## MgCo3O4 (Amm2)
r²SCAN results
remark: not the ground state
electron effective mass m*: 0.28 m₀

## Zr₂Si₃C₅ (P3m1)
PET-OMat-S (machine-learned potential) results
elastic stiffness constant C44: 11.76 GPa
VRH Poisson's ratio: 0.361

## InB₂N₃ (Fmm2)
r2SCAN+rVV10 results
harmonic mean of the directional hole effective masses: 1.074 m₀

## anduoite (RuAs₂), -1.5% uniaxial strain along [010]
GGA-PBE results
average volume per atom: 17.2 Å³ per atom
experimental value: unstrained RuAs2 (Pnnm): volume 16.61 Å³/atom (diffraction)

## ordered NbS₀.₅Se₁.₅ (P3m1)
rev-vdW-DF2 results
remark: doubtful: it includes the strain energy of another functional's geometry
formation enthalpy: -0.93 eV/atom

## CsCl-type MgPd
DFT-LDA results
average volume per atom: 15.0 Å³ per atom
experimental value: volume 15.78 Å³/atom (diffraction)

## Ba₃ZrSn₂O₉ (P3̄m1)
GGA-PBE results
electron effective mass m*: 0.32 m₀

## MgZnNI (R3m)
MACE-MPA-0 (machine-learned potential) results
average volume per atom: 17.4 Å³ per atom

## Re₆CdGeC₂ (P4/mmm)
PET-OMat-S (machine-learned potential) results
average volume per atom: 14.0 Å³ per atom

## Sn₂Ge₅C (P3m1)
TPSS results
mean density of states in a window of roughly ±0.2 eV centred on E_F: 0.280 states/eV per atom

## Co₂Ni₂PbGe (P3m1), at 2.5 GPa
CHGNet 0.3.0 (machine-learned potential) results
remark: doubtful: it relaxed to a cell whose proportions differ from the given one's by over 8%
average volume per atom: 14.0 Å³ per atom

## Be₃CdS₃Se (R3m)
GGA-PBEsol results
average volume per atom: 17.1 Å³ per atom

## Bi₂Al₂As₃I₃, two-dimensional crystal, on the lattice of Bi2Al2As3Br3
rVV10 results
mean NN distance: 2.627 Å
thickness excluding van der Waals radii: 8.718 Å
average distance from the I site to its first coordination shell: 2.628 Å

## MgGePSb (R3m)
GGA-PBE results
remark: doubtful
average band velocity magnitude at E_F: 3.302 10⁵ m/s

## CdZnO2 (P3m1)
MACE-MPA-0 (machine-learned potential) results
average volume per atom: 14.6 Å³ per atom

## Co₅Ag₆Al (P3m1)
PET-OMat-S (machine-learned potential) results
elastic stiffness constant C44: 27.15 GPa
VRH Poisson's ratio: 0.363
speed of sound (longitudinal, polycrystalline): 4.235 km/s
shear sound speed (polycrystalline): 1.963 km/s
Debye temperature (elastic): 267.7 K

## SnGeSi (Imm2)
GFN1-xTB (tight binding) results
average volume per atom: 26.0 Å³ per atom

## InI, two-dimensional crystal
GGA-PBEsol results
computed minimum vertical band gap: 2.084 eV

## hexagonal MnCoGe
SevenNet-l3i5 (machine-learned potential) results
average volume per atom: 12.3 Å³ per atom

## ordered Ta₀.₅Nb₀.₅P (P6̄)
LAK results
mean density of states in a window of roughly ±0.4 eV centred on E_F: 0.366 states/eV per atom

## PtIr₂Al₆ (Pmmm)
GGA-PBEsol results
d_max from Pt to its first coordination shell: 2.805 Å

## VH₂ (Fm3̄m), on the lattice of TiH2
GGA-PBEsol results
mean NN distance: 1.895 Å
mean V-site bond distance (CN = 8): 1.895 Å

## TaWAl₁₀ (P312)
EAM (force field) results
remark: without LO-TO splitting
ω_max(Γ): 285 cm⁻¹

## SrCo2O3 (Cmmm)
CHGNet 0.3.0 (machine-learned potential) results
remark: doubtful: it relaxed to a cell whose proportions differ from the given one's by over 8%; without LO-TO splitting
ω_max(Γ): 411 cm⁻¹